Al3Mo2Cu in P4/mmm, +1% biaxial strain parallel to (001) by TASK -> electronic DOS in a window of about ±0.2 eV centered on the Fermi energy 0.458 states/eV per atom
TiPt2Si6 in P-3m1 by DFT-PBEsol -> electronic DOS in a window of about ±0.2 eV centered on the Fermi energy 0.434 states/eV per atom
Ti4GaC2Se in P-6m2 by LDA+U -> electronic DOS in a window of about ±0.2 eV centered on the Fermi energy 0.268 states/eV per atom
V6Cu3Ag in Amm2, +2% biaxial strain parallel to (100) by DFT (r2SCAN) -> electronic DOS in a window of about ±0.2 eV centered on the Fermi energy 0.808 states/eV per atom, E_strained − E_unstrained 9.168 meV per atom, mean in-plane stress (negative in compression) 5.421 GPa
Ni2Ag2In5Bi in P3m1, -1.5% biaxial strain parallel to (0001) by AM05 -> electronic DOS in a window of about ±0.2 eV centered on the Fermi energy 0.471 states/eV per atom
MoRu3Co2 in P-6m2 by DFT-PBEsol -> electronic DOS in a window of about ±0.2 eV centered on the Fermi energy 1.089 states/eV per atom, degree of spin polarisation around EF -0.63 %, largest local spin magnetic moment μ_spin 1.040 μ_B, E_MAE (easy axis > 0) 0.009 meV per atom, MCA energy density (+ easy axis, − easy plane) 0.110 MJ/m³, element-resolved orbital moment for the most magnetic element 0.057 μ_B
Ni3Sn in P63/mmc, +1% [0001] uniaxial strain by DFT-PBEsol -> electronic DOS in a window of about ±0.2 eV centered on the Fermi energy 0.601 states/eV per atom, E_strained − E_unstrained 1.004 meV per atom, uniaxial stress σ (positive in tension) 2.576 GPa
Cu3Au-type PtCu3, uniaxially strained by +3% along [110], zero transverse strain by rVV10 -> electronic DOS in a window of about ±0.2 eV centered on the Fermi energy 0.452 states/eV per atom, E_strained − E_unstrained 8.171 meV per atom, uniaxial stress σ (positive in tension) 6.339 GPa
La3B2C2O2 in C2/m by SCAN -> electronic DOS in a window of about ±0.2 eV centered on the Fermi energy 0.188 states/eV per atom
CaRhAs in P42/mmc by hybrid DFT (HSE06) -> electronic DOS in a window of about ±0.2 eV centered on the Fermi energy 0.407 states/eV per atom
Co4Ni4N in I4/mmm, +1.2% uniaxial strain along [001] by MS1 -> electronic DOS in a window of about ±0.2 eV centered on the Fermi energy 0.610 states/eV per atom, degree of spin polarisation around EF -51.71 %, largest local spin magnetic moment μ_spin 1.699 μ_B
LaNiRhSn2 in P4/nmm, -3% biaxial strain in the (001) plane by MS1 (remark: doubtful) -> electronic DOS in a window of about ±0.2 eV centered on the Fermi energy 0.460 states/eV per atom
ZrTiCo2 in Fm-3m by DFT (LDA) -> electronic DOS in a window of about ±0.2 eV centered on the Fermi energy 1.343 states/eV per atom, Fermi-surface average of vF 3.157 10⁵ m/s, largest local spin magnetic moment μ_spin 0.000 μ_B
Zr3MoRu2Si3 in Amm2 by SCAN (remark: doubtful: the average over energy may be far from the value at the Fermi level itself, and can even change the other way) -> electronic DOS in a window of about ±0.2 eV centered on the Fermi energy 0.318 states/eV per atom
FeAu in R-3m by hybrid DFT (HSE06) -> electronic DOS in a window of about ±0.2 eV centered on the Fermi energy 0.245 states/eV per atom, degree of spin polarisation around EF -13.55 %, largest local spin magnetic moment μ_spin 3.324 μ_B; vs measured: FeAu (P4/mmm): ordered moment = 2.5 μB (film, for Fe)
Fe3Ni2 in P4/mmm by DFT (LDA) -> electronic DOS in a window of about ±0.2 eV centered on the Fermi energy 0.894 states/eV per atom, degree of spin polarisation around EF 15.75 %, largest local spin magnetic moment μ_spin 2.335 μ_B, E_MAE (easy axis > 0) 0.069 meV per atom, MCA energy density (+ easy axis, − easy plane) 1.060 MJ/m³, element-resolved orbital moment for the most magnetic element 0.056 μ_B; vs measured: Fe0.6Ni0.4 (alloy, Fm-3m): ordered moment = 2.44 μB (polycrystal, for Fe, 298 K, disordered, neutron scattering); Ni0.4Fe0.6 (alloy, Fm-3m): magnetic anisotropy constant = 0.001 MJ/m³ (single crystal, 298 K, nominal composition)
NdIrSb in I41md by PBEsol+SOC -> electronic DOS in a window of about ±0.2 eV centered on the Fermi energy 2.118 states/eV per atom, largest local spin magnetic moment μ_spin 2.961 μ_B, largest orbital moment magnitude on any atom 1.882 μ_B
CoPd2 in C2/m, in the ferromagnetic phase by LAK -> electronic DOS in a window of about ±0.2 eV centered on the Fermi energy 0.672 states/eV per atom, degree of spin polarisation around EF -66.78 %, largest local spin magnetic moment μ_spin 2.270 μ_B
Ti3NbMn4 in Pmmm, +6.75% shear, axes [010] and [100] by revTPSS -> electronic DOS in a window of about ±0.2 eV centered on the Fermi energy 0.978 states/eV per atom
Mg2Co3Ga in R-3m by MS-PBEl -> electronic DOS in a window of about ±0.2 eV centered on the Fermi energy 0.325 states/eV per atom, degree of spin polarisation around EF -2.23 %, largest local spin magnetic moment μ_spin 1.506 μ_B
MnN2Se2 in P-3m1, +1.5% biaxial strain parallel to (0001) by rev-vdW-DF2 -> electronic DOS in a window of about ±0.2 eV centered on the Fermi energy 0.254 states/eV per atom, degree of spin polarisation around EF -49.08 %, largest local spin magnetic moment μ_spin 2.810 μ_B, E_strained − E_unstrained 1.495 meV per atom, mean in-plane stress (negative in compression) 0.718 GPa
Ti2BN in Cmcm by AM05 -> electronic DOS in a window of about ±0.2 eV centered on the Fermi energy 0.364 states/eV per atom
V5Se4 in I4/m by DFT-PBEsol -> electronic DOS in a window of about ±0.2 eV centered on the Fermi energy 0.696 states/eV per atom
Heusler-type trimanganese silicide by DFT (LDA) -> electronic DOS in a window of about ±0.2 eV centered on the Fermi energy 1.223 states/eV per atom, Fermi-surface average of vF 1.719 10⁵ m/s, degree of spin polarisation around EF 47.89 %, largest local spin magnetic moment μ_spin 1.678 μ_B; vs measured: ordered moment = 2 μB (Heusler type, for Mn, Mn I site, approximate)